DFT results

Cd2Ca (space group P6/mmm) | SevenNet-l3i5 (machine-learned potential) | formation energy per atom -0.33 eV atom⁻¹
Bi3V3N8 (space group Pm) | DFT (PBE) | hole effective mass (harmonic mean over directions) 0.761 m_e
15R-SiC (space group R3m), +2.4% biaxial strain in the (0001) plane, other dimensions held | revTPSS | electron band mass 0.33 m_e [observed: unstrained SiC (15R, R3m): electron mass 1 m_e]
AlGa2Sb3 (space group Imm2), biaxially strained by +1.2% in the (001) plane | DFT (PBE) | energy relative to the unstrained structure 1.976 meV atom⁻¹ | ⟨σ∥⟩ (tension positive) 0.886 GPa
SnSi7C8 (space group Pm), +3% shear strain between [010] and [100] | DFT-LDA | electron band mass 0.34 m_e
gamma′-Ni4N, biaxially strained by -1% in the (110) plane | LDA (VWN) | net magnetization 0.23 μ_B/atom
β-Ge3N4 (space group P6_3/m), +2% [0001] uniaxial strain, lateral dimensions fixed | DFT (PBE) | average nearest-neighbor distance 1.861 Å | shortest center-to-vertex distance in the N coordination polyhedron 1.856 Å | longest N–X distance (X = first-shell neighbor) 1.874 Å
Al6NP3Sb2 (space group P3m1), at p = 1.5 GPa | DFT (PBE) | cell volume per atom 21.4 Å³/atom
Hf3Nb3C4 (space group P3m1), at 8 GPa | MACE-MPA-0 (machine-learned potential) | cell volume per atom 13.7 Å³/atom
MgZnO2 (space group P-4m2), -1% biaxial strain in the (001) plane | DFT-LDA | min. optical phonon freq. at Γ (imag. as negative) 179.1 cm⁻¹ | relative permittivity εr (electronic contribution, averaged over directions) 3.701 | polarization-averaged long-wavelength refractive index 1.924 | ne − no -0.031
TiO2-II (space group Pbcn) | GW (G₀W₀@PBE) | theoretical minimum direct band gap 4.078 eV [observed: TiO2 (anatase, I41/amd): smallest direct gap 3.98 eV (experiment quoted from earlier work)]
Ga3Au3Hf2 (space group Amm2), -1.6% [001] uniaxial strain | DFT (PBEsol) | cell volume per atom 17.1 Å³/atom
PbSiAsSb (space group R3m) | DFT-LDA | elastic constant C11 64.96 GPa | elastic constant C12 20.46 GPa | elastic constant C13 9.25 GPa | elastic constant C33 32.25 GPa | elastic constant C44 -6.37 GPa
NbTaC2 (space group P-6m2) | DFT (PBEsol) | cell volume per atom 12.9 Å³/atom
RuNi3GeSi3 (space group R3) | DFT (PBEsol) | min. optical phonon freq. at Γ (imag. as negative) 121.0 cm⁻¹
cubic perovskite AlYO3 | optB88-vdW (remark: without LO-TO splitting) | ω_max(Γ) 781 cm⁻¹
Pb2SrBaO6 (space group P4/mmm) | MACE-MPA-0 (machine-learned potential) | cell volume per atom 16.1 Å³/atom
pyrargyrite (Ag3SbS3) (space group R3c), at 1 GPa | HSE06 hybrid DFT | theoretical minimum direct band gap 2.199 eV
GaInSe2 (space group R3m), -2.4% biaxial strain in (0001), no Poisson relaxation | PBE+D3(BJ) | theoretical minimum direct band gap 0.737 eV
Zn6MgSe7 (space group R3m), biaxially strained by +1.6% in the (0001) plane | DFT (PBE) | hole effective mass (harmonic mean over directions) 0.292 m_e | energy relative to the unstrained structure 3.885 meV atom⁻¹ | ⟨σ∥⟩ (tension positive) 1.702 GPa
Ni5Pt2Fe3 (space group C2/m), biaxially strained by +1.5% in the (001) plane | DFT (PBE) | longest Fe–X distance (X = first-shell neighbor) 2.673 Å | lattice strain Δd/d0 of the (001) planes -1.754 %
wurtzite AlN (space group P63mc) | DFT (PBEsol) (remark: without LO-TO splitting) | ω_max(Γ) 704 cm⁻¹ [observed: AlN (F-43m): highest zone-centre phonon 646 cm⁻¹ (film, infrared spectroscopic ellipsometry)]
HgCdBr4 (space group P-4m2), biaxially strained by +1.5% in the (001) plane | PBE+D3(BJ) (remark: without LO-TO splitting) | ω_max(Γ) 183 cm⁻¹
SnTiBa2O6 (space group Fm-3m) | DFT (PBE) | cell volume per atom 14.1 Å³/atom
Li2TaNbO6 (space group R3), +1% biaxial strain in the (0001) plane | DFT (PBE) | lattice constant a 5.302 Å | c-axis length 14.41 Å | crystallographic density Dx 5.446 g/cm3 | average nearest-neighbor distance 1.970 Å | shortest center-to-vertex distance in the Nb coordination polyhedron 1.906 Å | longest Nb–X distance (X = first-shell neighbor) 2.144 Å
Zr2HfBa3O9 (space group Cmmm), +3% biaxial strain in (001), no Poisson relaxation | DFT (PBE) | electron band mass 0.50 m_e
Mo4Se3Te5 (space group Pm) | rev-vdW-DF2 | formation energy per atom -0.40 eV atom⁻¹
Eu3GeSi (space group Cmmm) | PBE+U | cell volume per atom 30.2 Å³/atom
ZnMg2Cl6 (space group C2/m) | PBE+D3(BJ) (remark: doubtful) | hole effective mass (harmonic mean over directions) 2.268 m_e
AgCo3 (space group Pm-3m) | DFT (PBE) | near-Fermi-level density of states (DOS, window half-width ≈ 0.2 eV) 1.162 states/eV per atom | average vF 2.965 10⁵ m/s | spin polarisation near the Fermi level -75.24 % | shear modulus (VRH average) 75.56 GPa | E_Hill 196.4 GPa | elastic constant C11 226.1 GPa
WNbSi4 (space group Amm2), biaxially strained by +2.25% in the (010) plane | DFT (PBE) | near-Fermi-level density of states (DOS, window half-width ≈ 0.2 eV) 0.599 states/eV per atom | energy relative to the unstrained structure 11.32 meV atom⁻¹ | ⟨σ∥⟩ (tension positive) 5.263 GPa
Mo2WN3 (space group Cmc2_1), at p = 10 GPa | WC | near-Fermi-level density of states (DOS, window half-width ≈ 0.4 eV) 0.453 states/eV per atom